Simulation summary

orthorhombic MnSiN2 (Pna2_1, no. 33), temperature: 300
functional: DFT-r2SCAN
τ_4ph⁻¹/τ_tot⁻¹ for heat-carrying modes (r2SCAN-BTE, T = 300 K): 4.8 %
MFP below which phonons contribute 50% of κ_lat at 300 K (r²SCAN, BTE): 499.4 nm

rhombohedral AlTi4N5 (R-3m, no. 166), spin-orbit: if heavy
functional: DFT-r2SCAN
logarithmic moment ω_log of the Eliashberg spectral function at the r2SCAN level, after any spin-orbit correction: 34.9 meV
clean-limit London penetration depth: 56 nm
clean-limit coherence length (r2SCAN, with any SOC correction): 44 nm
r2SCAN Fermi-surface spread of the superconducting gap Δk, including any spin-orbit correction: 31 %
r2SCAN λ⟨ω²⟩ with spin-orbit correction where applied: 1238 meV²

Ba3CdCo2O6 (C2)
functional: r2SCAN+U
mean atomic volume: 17.7 Å³/atom

Sm6BeI12 (R-3)
functional: DFT-r2SCAN
mean atomic volume: 41.1 Å³/atom

cubic Ti3Co2Cd (Fd-3m, no. 227)
functional: DFT-r2SCAN
mean atomic volume: 15.1 Å³/atom

monoclinic Cu2SiTe3 (Cc, no. 9)
functional: r2SCAN+rVV10
B0: 62 GPa

monoclinic CaPdO2 (C2/m, no. 12)
functional: DFT-r2SCAN
formation energy: -1.86 eV/atom

orthorhombic In4Se3 (Pmma, no. 51)
functional: DFT-HSE06
computed energy band gap: 0.00 eV
measured: In4Se3 (Pnnm): band gap 0.65 eV

tetragonal Na2MgCd3Al2Te8 (P-4, no. 81)
functional: DFT-HSE06
density ρ: 4.43 g cm⁻³
formation energy ΔEcp relative to the most competing phases: 15 meV atom⁻¹

hexagonal ScOsGe (P-62m, no. 189)
functional: r2SCAN, with independent particles
k_film(365 nm): 3.01
n (film, λ = 365 nm): 3.67

Ca2LaInTe4 (Cmmm)
functional: DFT-r2SCAN
mean atomic volume: 35.0 Å³/atom

orthorhombic Ta3W2B (Cmcm, no. 63)
functional: DFT-r2SCAN
B0: 266 GPa

hexagonal ordered Ta1.5Nb0.5N3 (P6_3/mcm, no. 193)
functional: r2SCAN+rVV10
formation energy: -1.03 eV/atom

rhombohedral Fe3CoSi4 (R3, no. 146), double counting: fixed, bands: r2scan, kelvin: 600
functional: r2SCAN+DMFT at 600 K with a fixed double counting, paramagnetic, with an assumed rate for phonons
remark: with mostly assumed scattering
DMFT-calculated specific electrical resistance at 600 K: 289 micro-ohm cm

tetragonal TaVO4 (I4_1md, no. 109)
functional: r2SCAN+U+rVV10
formation energy: -2.95 eV/atom

rhombohedral AlS (R-3m, no. 166)
functional: optB86b-vdW
formation energy: -0.94 eV/atom

orthorhombic MgV2O5 (Cmcm, no. 63)
functional: r2SCAN+U
shear modulus: 42 GPa
elastic modulus (E): 111 GPa

Co4Sn3Sb6S3 (R-3)
functional: DFT-r2SCAN
density ρ: 6.92 g cm⁻³
formation energy ΔEcp relative to the most competing phases: 51 meV atom⁻¹
cohesive energy: 3.49 eV/atom

rhombohedral InGa3Bi3As (R3m, no. 160)
functional: r2SCAN, with independent particles
k_film(365 nm): 2.63
n (film, λ = 365 nm): 3.77

hexagonal CuRhO2 (P6_3/mmc, no. 194), temperature: 300, grain: 1000
functional: Boltzmann equation in PET-MAD, on a structure that the potential relaxed and DFT didn't
mean LTC in 1000 nm grains at 300 K from Boltzmann transport calculations using a machine-learned force field: 47.95 W m-1 K-1

Ag3SeS2 (I-4m2)
functional: DFT-r2SCAN
mean atomic volume: 23.5 Å³/atom

monoclinic CuAuAs2Te2 (P2_1/c, no. 14)
functional: AMSET without the carriers' screening of phonons (r2SCAN's bands fitted to HSE06's, with spin-orbit coupling)
AMSET-predicted Seebeck coefficient α at 600 K for 10¹⁹ cm⁻³ electron doping: -301 uV/K
polar optical phonon scattering rate of electrons in the pure crystal at 600 K: 7.1 per ps

CaHgO2 (R-3m)
functional: r2SCAN0
formation energy: -1.89 eV/atom

cubic Cu3MoO6 (Ia-3, no. 206)
functional: r2SCAN+U
B0: 179 GPa